Simulation summary

With revPBE, we obtain for rock-salt TiC [Fm-3m] a mean atomic volume of 10 Å3/atom. In the lab, TiC (Fm-3m) shows a volume of 10.13 Å³/atom (diffraction).

Calculations on TiO2 [P42/mnm] (on the lattice of HfO2) with DFT-PBE yield a calculated bandgap of 1.5 eV. Experimentally, unstrained TiO2 (phase not stated) has a band gap of 3.0 eV (bulk).

Calculations on NbSr₂ScO₆ [P4/mmm] with MACE-MPA-0 (machine-learned potential) yield a G_Hill of 84.19 GPa, a polycrystalline Young's modulus (Hill) of 212.1 GPa, a stiffness matrix element C11 of 305.9 GPa, a stiffness matrix element C12 of 74.43 GPa, a stiffness matrix element C13 of 74.53 GPa and a stiffness matrix element C33 of 268.2 GPa.

Calculations on ZrTiO₄ [R3̄m] with DFT-PBE yield a calculated bandgap of 1.6 eV. Measurements on ZrTiO4 (alloy, Pbcn) find a band gap of 3.65 eV (diffuse reflectance at room temperature).

With DFT-PBE, we obtain for Sn₂CoRu [P2₁] a unit-cell edge length a of 5.121 Å, a lattice constant b of 5.146 Å, a length of lattice vector c of 5.144 Å, a crystal density of 9.736 g/cm3, a ⟨d_NN⟩ of 2.639 Å and a cell angle beta (conventional cell) of 90.28 deg.

Calculations on SrFe2HfO6 [R32] (on the lattice of SrAl2HfO6) with DFT (LDA) yield a density of states N(E) averaged over approximately E_F ± 0.2 eV of 0.431 states/eV per atom, a spin polarization near the Fermi level of -63.99 % and a maximum atom-resolved spin moment of 2.415 Bohr magnetons.

With PET-OMAD-S+D3(BJ) (machine-learned potential), we obtain for Cd₃Mg₂SeTe₄ [R3m] a bulk modulus B of 44 GPa.

With MACE-MPA-0 (machine-learned potential), we obtain for β-quartz GeO₂ a mean atomic volume of 17 Å3/atom. Measurements on GeO2 (P42/mnm) find a volume of 9.26 Å³/atom (diffraction).

Calculations on a two-dimensional (2D) nanosheet of InS (in-plane strain: +1.5%, biaxial) with PET-OMat-S (machine-learned potential) (remark: without LO-TO splitting) yield an ω_max(Γ) of 266 cm^-1.

With DFT (LDA), we obtain for Ge₅C [I4̄m2] (remark: doubtful: it includes the strain energy of another functional's geometry) a ΔH_f of 0.4 eV per atom.

Calculations on Pb₂ZrBaO₇ [Imma] with DFT-PBEsol yield an electron effective mass of 0.26 m0.

Calculations on SbGaPAs [R3m] with DFT (LDA) (remark: doubtful: it relaxed to a cell whose proportions differ from the given one's by over 8%) yield a density of states N(E) averaged over approximately E_F ± 0.2 eV of 0.174 states/eV per atom and a ⟨v_F⟩ of 5.790 10⁵ m/s.

With DFT-PBEsol, we obtain for Ti₂ZrHfO₈ [I4̄m2] a mean atomic volume of 12 Å3/atom.

Calculations on BiCuCl₄ [Cmmm] with hybrid DFT (HSE06) yield a calculated bandgap of 2.2 eV.

With DFT-PBEsol, we obtain for GaSc₄Y₃N₈ [Pmmm] ([100] axis strained uniaxially by -1%) (remark: doubtful: the gap is so narrow that the bands may be crossed or inverted) a calculated minimum direct band gap of 0.070 eV.

With DFT-PBE, we obtain for wurtzite GaN [P6₃mc] ((112̄0) biaxial strain, ε = +1.2%) (remark: without LO-TO splitting) an ω_max(Γ) of 635 cm^-1. When unstrained GaN (P63mc) is measured, the highest zone-centre phonon is 692 cm⁻¹ (300 K, inelastic x-ray scattering).